normal spinel Mg$_2$SnO$_4$
functional: MACE-MPA-0 (machine-learned potential)
E$_f$: -2.4 eV per atom

B2 LiPd
functional: revPBE
E$_f$: -0.4 eV per atom

Zr$_3$TaSe$_8$ [P2/m], 2D sheet, number of layers: 1
functional: optB86b-vdW
remark: doubtful: it includes the strain energy of another functional's geometry
E$_f$: -1.1 eV per atom

PdNi [P$\bar{3}$m1]
functional: DFT-PBEsol
E$_f$: 0.1 eV per atom

ordered Hf$_{0.5}$Zr$_{0.5}$SiO$_4$ [I$\bar{4}$m2]
functional: MS2
remark: doubtful: it includes the strain energy of another functional's geometry
E$_f$: -3.2 eV per atom

As$_2$Se$_3$ [C2/m]
functional: SCAN
remark: doubtful: it includes the strain energy of another functional's geometry
E$_f$: -0.1 eV per atom
observed: As2Se3 (P21/c): formation enthalpy = -86.11 kJ/mol (powder, 298.15 K, fluorine combustion calorimetry)

α-SnO [P4/nmm]
functional: MACE-MPA-0 (machine-learned potential)
remark: doubtful: it includes the strain energy of another functional's geometry
E$_f$: -1.4 eV per atom
observed: formation enthalpy = -286 kJ/mol (tetragonal)

Co$_3$Pd [Pm$\bar{3}$m]
functional: SevenNet-0 (machine-learned potential)
E$_f$: 0.1 eV per atom